[HSE06+D3] SO2 in P1, at 1 GPa: lattice constant a = 3.886 angstrom, lattice parameter b = 4.851 angstrom, c lattice constant = 5.967 angstrom, theoretical density = 2.037 g/cc, avg. NN distance rNN = 1.422 angstrom, shortest S–neighbor distance in the first coordination shell = 1.420 angstrom; vs measured: SO2 (phase not stated) at ambient pressure: density = 1.928 g/cm³ (82 K)
[r2SCAN] Cu5Ag in P4/mmm, at 10 GPa: lattice constant a = 2.623 angstrom, c lattice constant = 10.25 angstrom, theoretical density = 10.03 g/cc, avg. NN distance rNN = 2.477 angstrom, shortest Cu–neighbor distance in the first coordination shell = 2.447 angstrom, maximum distance from Cu to its first-shell neighbors = 2.673 angstrom
[r2SCAN] Al2Ru in Fddd, -2% biaxial strain in the (001) plane: lattice constant a = 4.612 angstrom, lattice parameter b = 7.820 angstrom, c lattice constant = 8.870 angstrom, theoretical density = 6.438 g/cc, avg. NN distance rNN = 2.577 angstrom, shortest Ru–neighbor distance in the first coordination shell = 2.577 angstrom; vs measured: Al2Ru (Fddd): a = 4.716, b = 8.011, c = 8.788 Å (powder, X-ray Rietveld refinement, on the paper's own axes); unstrained Al2Ru (Fddd): density = 6.206 g/cm³ (X-ray)
[r2SCAN] Hg6MgSe5Te2 in R3m, -1.6% biaxial strain in the (0001) plane: lattice constant a = 4.371 angstrom, c lattice constant = 76.94 angstrom, theoretical density = 7.348 g/cc, avg. NN distance rNN = 2.677 angstrom, shortest Mg–neighbor distance in the first coordination shell = 2.563 angstrom, maximum distance from Mg to its first-shell neighbors = 2.737 angstrom
[r2SCAN] Al2NbTi5C4 in P3m1: lattice constant a = 3.081 angstrom, c lattice constant = 18.66 angstrom, theoretical density = 4.700 g/cc, avg. NN distance rNN = 2.241 angstrom
[r2SCAN+rVV10] MoO3-II in P21/m, +3% biaxial strain in the (001) plane: lattice constant a = 4.023 angstrom, lattice parameter b = 3.787 angstrom, c lattice constant = 6.829 angstrom, theoretical density = 4.746 g/cc, avg. NN distance rNN = 1.763 angstrom, shortest O–neighbor distance in the first coordination shell = 1.672 angstrom; vs measured: MoO3 (P21/m): a = 3.954, b = 3.687, c = 7.095 Å (on the paper's own axes); unstrained MoO3 (rhombic, Pnma): density = 4.7 g/cm³
[r2SCAN] Cd2Mg2S3Te in R3m: lattice constant a = 4.214 angstrom, c lattice constant = 41.43 angstrom, theoretical density = 3.887 g/cc, avg. NN distance rNN = 2.536 angstrom
[r2SCAN] CdCaSi in P63/mmc: lattice constant a = 4.482 angstrom, c lattice constant = 8.106 angstrom, theoretical density = 4.253 g/cc, avg. NN distance rNN = 2.821 angstrom, shortest Ca–neighbor distance in the first coordination shell = 3.287 angstrom, maximum distance from Ca to its first-shell neighbors = 3.287 angstrom
[r2SCAN] Y3C2 in C2/m: lattice constant a = 6.295 angstrom, lattice parameter b = 3.634 angstrom, c lattice constant = 9.303 angstrom, theoretical density = 4.538 g/cc, avg. NN distance rNN = 2.435 angstrom, mean Y–neighbor distance (3 nearest neighbors) = 2.469 angstrom
[r2SCAN] InRhIrTi in I-4m2: lattice constant a = 4.220 angstrom, c lattice constant = 7.001 angstrom, theoretical density = 12.20 g/cc, avg. NN distance rNN = 2.741 angstrom, shortest Ti–neighbor distance in the first coordination shell = 2.741 angstrom, maximum distance from Ti to its first-shell neighbors = 2.984 angstrom
[PBEsol] SrRa2Se3 in Immm: lattice constant a = 4.623 angstrom, lattice parameter b = 6.603 angstrom, c lattice constant = 13.97 angstrom, theoretical density = 6.049 g/cc, avg. NN distance rNN = 3.225 angstrom, mean Se–neighbor distance (6 nearest neighbors) = 3.290 angstrom
[r2SCAN] AlB2N3 in P63mc, -1.5% biaxial strain in the (0001) plane: lattice constant a = 2.707 angstrom, c lattice constant = 13.64 angstrom, theoretical density = 3.477 g/cc, avg. NN distance rNN = 1.593 angstrom, shortest B–neighbor distance in the first coordination shell = 1.522 angstrom, maximum distance from B to its first-shell neighbors = 1.654 angstrom